Task: estimate the PET-MAD-S 1.6 (machine-learned potential) result for cubic perovskite potassium niobate (uniaxial strain ∥ [111]: +1.2%).
Answer: energy difference ΔE with respect to the unstrained lattice 1.236 meV per atom and longitudinal stress in uniaxial tension (+) or compression (−) 2.597 GPa

Task: estimate the LDA (VWN) result for Al4La (I4/mmm) (at the lattice parameters of SrAl4).
Answer: density of electronic states g(E) within roughly 0.2 eV on either side of the Fermi level 0.521 states/eV per atom

Task: estimate the r²SCAN+D3(BJ) result for AuLiCl2 (R-3m).
Answer: me* 0.39 m0

Q: What does r2SCAN give for Co2Ni2Al3 (R-3m) (+2.4% biaxial strain in the (0001) plane)?
A: The density of electronic states g(E) within roughly 0.2 eV on either side of the Fermi level is 0.728 states/eV per atom, the degree of spin polarisation around EF is -44.96 % and the highest spin magnetic moment among all atomic sites is 1.582 μ_B.

Q: What does PBEsol give for MnCuGa2 (P4/mmm)?
A: The ρ_calc is 8.281 g/cm^3, the average nearest-neighbour interatomic distance is 2.601 Å, the cell length a is 2.685 Å, the c-axis lattice parameter is 7.177 Å and the average Cu-site bond length (8 nearest neighbors) is 2.633 Å.

Task: estimate the HSE06 result for WS2 (tungsten disulfide) (P6_3/mmc) (biaxial ε∥ = -3%, (0001) plane).
Answer: theoretical energy gap 1.5 eV
Experimentally, unstrained WS2 (2H, P63/mmc) has a band gap of 1.4 eV (bulk, indirect).

Q: What does AM05 give for VTi4CN4 (R3m) (remark: doubtful: it includes the strain energy of another functional's geometry)?
A: The formation energy from the elements is -1.5 eV/atom.

Task: estimate the r2SCAN result for ordered Hf0.5Ti0.5N (C2) (biaxial ε∥ = +2.4%, (001) plane).
Answer: density of electronic states g(E) within roughly 0.4 eV on either side of the Fermi level 0.389 states/eV per atom

Q: What does PBE give for Ga2FeMnF10 (C2/m)?
A: The formation energy from the elements is -2.4 eV/atom.

Task: estimate the LDA result for B1 lithium chloride (under 3 GPa pressure).
Answer: average volume per atom 14 Å³ per atom
In experiments on LiCl (Fm-3m) at ambient pressure, the volume is 17.00 Å³/atom (diffraction).

Q: What does PBE+D3 give for alpha-CsPbI3 (Pm-3m)?
A: The formation energy from the elements is -1.3 eV/atom.
As measured, CsPbI3 (Pnma) has a formation enthalpy of -538.9 kJ/mol (solution calorimetry in DMSO).

Task: estimate the LDA result for ZrHfAs3Se (P4mm).
Answer: cell length a 3.732 Å, c-axis lattice parameter 7.907 Å, ρ_calc 8.647 g/cm^3, average nearest-neighbour interatomic distance 2.740 Å, minimum first-shell coordination distance d_min of Hf 2.789 Å and maximum distance from Hf to its first-shell neighbors 2.806 Å

Task: estimate the PBEsol result for ordered Mg0.5Zn0.5O (P3m1).
Answer: ρ_calc 4.260 g/cm^3, average nearest-neighbour interatomic distance 1.973 Å, cell length a 3.267 Å, c-axis lattice parameter 5.131 Å and average Mg-site bond length (4 nearest neighbors) 1.971 Å

Q: What does PET-MAD-S 1.6 (machine-learned potential) give for LiSbS2 (I4_1/amd)?
A: The formation energy from the elements is -0.8 eV/atom.

Q: What does PBEsol give for CdS (cadmium sulfide) (P6_3mc) (at the lattice parameters of CdSe)?
A: The bulk modulus B0 is 32 GPa.
As measured, unstrained CdS (greenockite, P63mc) has a bulk modulus of 60.7 GPa (single crystal, 298 K, adiabatic, constant electric field).

Task: estimate the LDA result for GeBiSb3Te7 (P3m1) (-4.5% biaxial strain in the (11-20) plane).
Answer: energy difference ΔE with respect to the unstrained lattice 42.46 meV per atom and average in-plane stress (σxx + σyy)/2 (tensile > 0) -5.307 GPa

Q: What does PET-OMat-S (machine-learned potential) give for TiTaSi2 (Cmmm) (biaxial ε∥ = -1%, (001) plane)?
A: The softest optical mode frequency at q = 0 (negative if unstable) is -34.15 1/cm.

Q: What does PBEsol give for Al4TaTi (Imma) (uniaxial strain ∥ [010]: -1.5%)?
A: The density of electronic states g(E) within roughly 0.4 eV on either side of the Fermi level is 0.457 states/eV per atom, the energy difference ΔE with respect to the unstrained lattice is 1.833 meV per atom and the longitudinal stress in uniaxial tension (+) or compression (−) is -2.616 GPa.

Task: estimate the Stillinger-Weber (force field) result for Hg2CdSe3 (Imm2).
Answer: average volume per atom 28 Å³ per atom

Task: estimate the AM05 result for Ni2Pt3Co5 (P4/mmm).
Answer: density of electronic states g(E) within roughly 0.2 eV on either side of the Fermi level 1.321 states/eV per atom, degree of spin polarisation around EF -70.91 % and highest spin magnetic moment among all atomic sites 1.754 μ_B

Q: What does LAK give for NbPbSr2O6 (I4/m) (remark: doubtful: it includes the strain energy of another functional's geometry)?
A: The relative total energy (P4/mmm phase taken as zero) is -115.7 meV per atom.

Task: estimate the MACE-MPA-0 (machine-learned potential) result for CuO (cupric oxide) (P4_2/mmc) (-2.25% biaxial strain in (001), no Poisson relaxation).
Answer: energy difference ΔE with respect to the unstrained lattice 9.137 meV per atom and average in-plane stress (σxx + σyy)/2 (tensile > 0) -6.082 GPa

Task: estimate the PET-MAD-S 1.6 (machine-learned potential) result for Pb3Si7 (R3m).
Answer: polycrystalline shear modulus in the Voigt-Reuss-Hill approximation 31.77 GPa, VRH-averaged elastic modulus E 81.48 GPa, elastic constant C11 105.2 GPa, elastic constant C12 38.46 GPa, elastic constant C13 37.79 GPa and elastic constant C33 124.1 GPa

Q: What does r2SCAN give for a freestanding sheet of MoTe2 (molybdenum ditelluride) (uniaxial strain of -0.8% in the sheet plane, transverse to the shortest primitive vector)?
A: The electron affinity χ is 3.9 eV.